{"formula": "tetragonal copper aluminum tin selenide (CuAlSnSe4)", "sg": "No. 82", "xc": "hybrid DFT (HSE06)", "atomic volume [Å3/atom]": 25.3}
{"formula": "hexagonal magnesium nickel phosphide (MgNiP)", "sg": "No. 187", "xc": "DFT (PBEsol)", "atomic volume [Å3/atom]": 14.6}
{"formula": "Hf2ZrNbN4", "sg": "Pmmm", "xc": "r2SCAN+D3(BJ)", "atomic volume [Å3/atom]": 11.4}
{"formula": "tetragonal HfSiO4", "sg": "No. 141", "case": "-2% [110] uniaxial strain", "xc": "PET-MAD-S 1.6 (machine-learned potential)", "atomic volume [Å3/atom]": 10.7, "expt.": "unstrained HfSiO4 (I41/amd): volume = 10.73 Å³/atom (diffraction)"}
{"formula": "MgPd5", "sg": "Cmmm", "case": "at 4.5 GPa", "xc": "DFT (LDA)", "atomic volume [Å3/atom]": 14.0}
{"formula": "tetragonal magnesium indium tin sulfide (MgIn2SnS4)", "sg": "No. 121", "xc": "PET-OMAD-S (machine-learned potential)", "atomic volume [Å3/atom]": 23.6}
{"formula": "tetragonal copper mercury indium selenide (CuHg2InSe4)", "sg": "No. 121", "xc": "BLYP+D3(BJ)", "atomic volume [Å3/atom]": 27.4}
{"formula": "tetragonal intermetallic Ti4Al", "sg": "No. 87", "xc": "optB88-vdW", "atomic volume [Å3/atom]": 16.7}
{"formula": "Na2CdGeSeS3", "sg": "Cm", "xc": "DFT (r2SCAN)", "atomic volume [Å3/atom]": 22.2}
{"formula": "Rb2K2SeS", "sg": "Pmn21", "case": "+1% biaxial strain in the (010) plane", "xc": "DFT (r2SCAN)", "atomic volume [Å3/atom]": 34.7}
{"formula": "rhombohedral Al3In2P4Sb", "sg": "No. 160", "case": "biaxial ε∥ = +2%, (11-20) plane", "xc": "hybrid DFT (HSE06)", "atomic volume [Å3/atom]": 24.9}
{"formula": "tetragonal gold aluminum tin sulfide (AuAlSnS4)", "sg": "No. 82", "xc": "HISS", "atomic volume [Å3/atom]": 23.5}
{"formula": "M-YTaO4", "sg": "C2/c", "xc": "DFT (PBEsol)", "atomic volume [Å3/atom]": 12.1, "expt.": "YTaO4 (P2/c): volume = 12.21 Å³/atom (diffraction)"}
{"formula": "monoclinic cesium rubidium palladium telluride (Cs3RbPd2Te4)", "sg": "No. 5", "case": "under 4 GPa", "xc": "DFT (r2SCAN)", "atomic volume [Å3/atom]": 33.5}
{"formula": "C15 Cr2Zr", "xc": "DFT (PBEsol)", "atomic volume [Å3/atom]": 14.6, "expt.": "volume = 15.65 Å³/atom (diffraction)"}
{"formula": "tetragonal magnesium yttrium indium oxide (MgY2InO)", "sg": "No. 123", "xc": "DFT (r2SCAN)", "atomic volume [Å3/atom]": 22.0}
{"formula": "rhombohedral SiO2", "sg": "No. 155", "case": "under 10 GPa", "xc": "DFT (r2SCAN)", "atomic volume [Å3/atom]": 13.6, "expt.": "SiO2 (P3121) at ambient pressure: volume = 12.62 Å³/atom (diffraction)"}
{"formula": "orthorhombic intermetallic ScInGaAl", "sg": "No. 47", "xc": "SevenNet-l3i5 (machine-learned potential)", "atomic volume [Å3/atom]": 19.3}
{"formula": "monoclinic Al4InSb2P3", "sg": "No. 8", "xc": "DFT (r2SCAN)", "atomic volume [Å3/atom]": 24.7}
{"formula": "Nb3W2", "sg": "Fmmm", "xc": "r2SCAN+rVV10+SOC", "atomic volume [Å3/atom]": 16.9}
{"formula": "MgCdPbZnSe4", "sg": "I-4", "case": "-1% uniaxial strain along [110]", "xc": "DFT (r2SCAN)", "atomic volume [Å3/atom]": 28.7}
{"formula": "rhombohedral PbB2HfSe6", "sg": "No. 148", "xc": "MS-B86bl", "atomic volume [Å3/atom]": 25.9}
{"formula": "trigonal InAl2As2Bi", "sg": "No. 156", "xc": "PBEsol+D3", "atomic volume [Å3/atom]": 27.3}
{"formula": "tetragonal intermetallic Ti3Nb2Au", "sg": "No. 123", "xc": "DFT (r2SCAN)", "atomic volume [Å3/atom]": 17.1}
{"formula": "Ti5Ge", "sg": "Cmmm", "xc": "DFT (r2SCAN)", "atomic volume [Å3/atom]": 16.4}
{"formula": "trigonal potassium copper iridium hydride (K2CuIrH6)", "sg": "No. 164", "case": "biaxial ε∥ = +1%, (0001) plane", "xc": "DFT (PBEsol)", "atomic volume [Å3/atom]": 13.9}
{"formula": "rhombohedral BiBaO3", "sg": "No. 148", "xc": "hybrid DFT (HSE06)", "atomic volume [Å3/atom]": 16.4, "expt.": "volume = 16.52 Å³/atom (diffraction)"}
{"formula": "orthorhombic intermetallic La4CuIn3", "sg": "No. 25", "case": "+1% [010] uniaxial strain", "xc": "hybrid DFT (HSE06)", "atomic volume [Å3/atom]": 31.4}
{"formula": "monoclinic copper niobium oxide (CuNbO3)", "sg": "No. 12", "case": "biaxial ε∥ = -2%, (001) plane", "xc": "DFT (r2SCAN)", "atomic volume [Å3/atom]": 13.3, "expt.": "unstrained CuNbO3 (C2/m): volume = 13.54 Å³/atom (diffraction)"}
{"formula": "SiSn", "sg": "Pnnm", "xc": "DFT (LDA)", "atomic volume [Å3/atom]": 26.5}
{"formula": "Li3H3I2ClBr3", "sg": "Cm", "case": "-0.5% biaxial strain in the (001) plane", "xc": "MACE-MPA-0+D3(BJ) (machine-learned potential)", "atomic volume [Å3/atom]": 24.5}
{"formula": "tetragonal sodium gallium sulfide (NaGaS2)", "sg": "No. 122", "xc": "PET-MAD-S 1.6 (machine-learned potential)", "atomic volume [Å3/atom]": 22.8}